Simulation summary

SevenNet-0 (machine-learned potential) predicts that MoWRh3Co3 in P-4m2 has a B$_{0}$ of 224 GPa.
DFT-PBEsol gives ordered NiGe$_{0.5}$Si$_{0.5}$ in P2$_{1}$/m, No. 11 (under biaxial strain of +1.6% in the (100) plane) a maximum distance from Ge to its first-shell neighbors of 2.799 Å and a relative change in the (100) interplanar spacing of -1.410 %.
DFT-PBEsol predicts that RuNiGe$_{4}$ in R-3m, No. 166 (under biaxial strain of +2% in the (11-20) plane) has an electronic density of states near the Fermi level (within about 0.2 eV) of 0.494 states/eV per atom, a ΔE vs. the undeformed cell of 4.735 meV atom⁻¹ and an avg. in-plane stress (+ = tension) of 2.440 GPa.
GW (G0W0@PBE) gives Al2PAs in P3m1 a theoretical E$_{g}$ of 2.32 eV.
DFT-PBE gives ordered Sb$_{0.5}$As$_{2.5}$Ga$_{2}$ in Cm, No. 8 a volume per atom of 24.8 Å^3/atom.
PBE+D3(BJ) gives Zr$_{2}$SSe$_{2}$Te in P3m1, No. 156 (+2% [1-100] uniaxial strain) a length of lattice vector a of 3.729 Å, a c-axis lattice parameter of 25.13 Å, a crystallographic density D$_{x}$ of 5.564 g/cm³, a mean NN distance of 2.691 Å, a minimum distance from Te to its nearest neighbors of 2.915 Å and a maximum distance from Te to its first-shell neighbors of 2.941 Å.
DFT-PBE predicts that SnSi$_{5}$ in P3m1, No. 156 (under biaxial strain of -0.5% in the (0001) plane) has a frequency of the lowest Γ-point optical mode (negative values denote imaginary frequencies) of 66.75 1/cm.
MACE-MPA-0 (machine-learned potential) gives barium peroxide in I4/mmm, No. 139 (in the SrO$_{2}$ lattice) (remark: without LO-TO splitting) a highest Γ-point phonon frequency of 914 1/cm. As measured, unstrained BaO2 (I4/mmm) has a highest zone-centre phonon of 843 cm⁻¹ (powder, Raman).